Simulation summary

delafossite AgInO2 in R-3m, Pb substituting for In, 1 in 7 by LDA (remark: doubtful: it includes the strain energy of another functional's geometry) => substitution energy E_sub 1.94 eV
titanium vanadium telluride (TiVTe4) in P2/m, atomically thin sheet, 2 layers thick by PBE+D3(BJ) => net magnetization 0.20 μ_B/atom
o-ZrRuP by r²SCAN => cell parameter a 6.450 angstrom, b 3.881 angstrom, c 7.317 angstrom; vs lab value: a = 6.417, b = 3.862, c = 7.322 Å (on the paper's own axes)
Cd2Hg3Se2Te3 in Cm, neutral F in an interstitial position (F_i), 30-atom cell, chemical potentials of the pure elements by SevenNet-l3i5 (machine-learned potential) => energy of formation -2.41 eV
In2SeS in R3m, I substituting for Se, 1 in 7 by PBE+D3(BJ) => calculated largest gap near E_F 0.360 eV, calculated energy separation between the highest filled and lowest empty states 0.000 eV
Ru3Al intermetallic in Immm, (010) slab, 6.5 Å thick film by GGA-PBEsol => mean distance to the closest neighbouring atom 2.524 angstrom, slab thickness between the outermost nuclei 4.548 angstrom, minimum distance between any two atoms 2.447 angstrom
BaSr4Ta2Nb2O15 in P3m1 by GGA-PBEsol => ΔE_f -3.07 eV atom⁻¹
spinel ZnGa2O4 by GFN1-xTB (tight binding) => volume 11.7 Å³ per atom
indium gallium aluminum sulfide (In2GaAlS6) in R3 by GGA-PBEsol (remark: doubtful: it includes the strain energy of another functional's geometry) => ΔE_f -0.68 eV atom⁻¹
ordered ZnS0.5Se0.5 in P-4m2, neutral S-on-Se antisite (SSe), 32-atom cell, chemical potentials of the pure elements by MACE-MPA-0+D3(BJ) (machine-learned potential) => energy of formation -0.38 eV
Hf3TiN4 in Pm-3m by GGA-PBE => electronic DOS in a window of about ±0.4 eV centered on the Fermi energy 0.376 states/eV per atom
ordered Mg0.5Zn0.5Se in R3m by GGA-PBE => calculated bandgap energy 1.55 eV